1. ScFe2Si2 (Pbcm): r2SCAN largest site-resolved magnetic moment 2.20 μ_B, magnetization 0.00 T, energy change from FM to the most stable non-FM ordering -94 meV per magnetic atom
2. monoclinic BaCaVO9P2 (P21/c): derived from the RPA on the spins' coupling (on r²SCAN+U's orbitals) (remark: too small to rank the orders) RPA stabilisation of the most favourable antiparallel state with respect to the ferromagnet 0.1 meV per magnetic atom
3. CuAu-I-type PdMn: the RPA on formation and cohesion (on r²SCAN's orbitals) (remark: from α-Mn) E_f (RPA) -0.57 eV/atom
4. cubic Mg4Rh7P6 (magnesium rhodium phosphide) (Im-3m): r2SCAN shear modulus of elasticity 83 GPa, elastic modulus (E) 213 GPa
5. monoclinic As2O3 (P21): diffusion Monte Carlo on cohesion (with LDA's fixed nodes) DMC atomization energy per atom 4.13 eV/atom [measured: As2O3 (phase not stated): cohesive energy = 4.16 eV per atom (heats of formation)]
6. tetragonal NbMoAl6 intermetallic (P4/mmm): r2SCAN mean atomic volume 15.3 Å³/atom
7. tetragonal Ti4NbC4 (titanium niobium carbide) (I4/m): PBEsol+DMFT at 600 K with a fixed double counting, paramagnetic DMFT gap in the paramagnetic phase 0.0 eV, DFT+DMFT mass enhancement factor 1.11, Sommerfeld constant per formula unit calculated within DMFT 10.4 mJ/(mol K²), largest equal-time local moment along one axis in DMFT 1.69 μ_B, maximum persistent local moment μ_loc (one Cartesian component, paramagnetic DMFT) 0.10 μ_B
8. Heusler GaMnCo2 (Fm-3m), u: 3.0, double counting: fixed, bands: r2scan, kelvin: 600: r²SCAN+DMFT at 600 K with U = 3 eV and a fixed double counting, paramagnetic DMFT gap in the paramagnetic phase 0.0 eV, largest equal-time local moment along one axis in DMFT 3.32 μ_B [measured: GaMnCo2 (L2_1 full Heusler, Fm-3m): band gap = 0 eV (metallic, no gap)]
9. FeRhS4 (P21/c): r2SCAN formation enthalpy -0.48 eV/atom
10. DyZnAl (P63/mmc): r2SCAN shear modulus of elasticity 59.8 GPa, elastic modulus (E) 143 GPa
11. orthorhombic Y3Ni2Zn9 intermetallic (Immm): r2SCAN shear modulus of elasticity 34 GPa, elastic modulus (E) 91 GPa
12. A15 Mo3Ge: r2SCAN compression modulus 253 GPa
13. LaSnBi (Cmcm): rev-vdW-DF2 net magnetization 0.00 μB per atom
14. orthorhombic Ca3CdO4 (calcium cadmium oxide) (Cmmm): r2SCAN formation enthalpy -2.74 eV/atom
15. trigonal Ag3AsO4 (P-3m1): HSE06 theoretical E_gap 1.27 eV [measured: Ag3AsO4 (P-43n): band gap = 1.6 eV (powder)]
16. hexagonal NaNbS2 (sodium niobium sulfide) (P63/mmc): r2SCAN volumetric mass density 4.18 g/cm³, E_compound − E_competing phases -53 meV per atom, cohesive energy of the solid 4.79 eV/atom
17. orthorhombic LiGaO2 (lithium gallium oxide) (Pna21): r2SCAN volumetric mass density 4.19 g/cm³, E_compound − E_competing phases -86 meV per atom, cohesive energy of the solid 4.71 eV/atom [measured: density = 4.187 g/cm³ (orthorhombic, point group mm2, single crystal)]
18. monoclinic Ti6C5 (titanium carbide) (C2/m): r²SCAN+DMFT at 600 K with a fixed double counting, paramagnetic DMFT gap in the paramagnetic phase 0.0 eV, DFT+DMFT mass enhancement factor 1.10, Sommerfeld constant per formula unit calculated within DMFT 7.0 mJ/(mol K²), DMFT local moment μ_loc (instantaneous) 1.496 μ_B, long-lived local magnetic moment (DMFT) 0.05 μ_B
19. tetragonal SrCoN (strontium cobalt nitride) (P42/mmc), (104) slab: r2SCAN ionization potential (IP) 2.42 eV
20. monoclinic MnAsO4 (P21/c): r²SCAN+U mean atomic volume 12.0 Å³/atom [measured: volume = 11.89 Å³/atom (293 K, diffraction)]
21. monoclinic Ti8C3N2 (C2/m): r2SCAN compression modulus 181 GPa
22. cubic CaY2O4 (calcium yttrium oxide) (Fd-3m): HSE06 with spin-orbit coupling theoretical E_gap 5.80 eV
23. KInSe2 (I4/mcm), (110) surface: r2SCAN (remark: may be polar) E_surf 0.88 J/m^2
24. monoclinic Li2ScHP2O8 (P21), (101) slab: r2SCAN E_surf 0.73 J/m^2
25. MnNi6Al (Fm-3m): r2SCAN net magnetization 0.78 μB per atom [measured: MnNi6Al (alloy, Pm-3m): saturation moment per atom = 0.4662 μB (vibrating sample magnetometer down to 4.2 K)]
26. rhombohedral AsTe3 (R-3m): r²SCAN+rVV10 net magnetization 0.00 μB per atom
27. orthorhombic CoTe2 (Pnnm): r2SCAN net magnetization 0.33 μB per atom
28. cubic Fe21Al2B6 (iron aluminum boride) (Fm-3m): PBEsol+DMFT at 600 K with a fixed double counting percentage of magnetic-ion-derived states at the poorer edge of the DMFT gap E_g, reported as 0 if E_g is zero or set by a wide band 0.00 %, mean persistent Fe moment (DMFT) 1.23 μ_B
29. kaolinite Al2Si2O9H4: the RPA on the volume (on r²SCAN's orbitals) equilibrium volume V_0 within the random phase approximation (RPA) 9.74 Å³/atom [measured: volume = 9.67 Å³/atom (2 K, diffraction)]
30. SrLa2Se4 (I-42d): HSE06 net magnetization 0.00 μB per atom
31. Mg2CdZn2Te5 (I-4m2): r²SCAN+rVV10 mean atomic volume 31.5 Å³/atom
32. cubic TaRe intermetallic (Pm-3m), (211) slab: r2SCAN workfunction 4.11 eV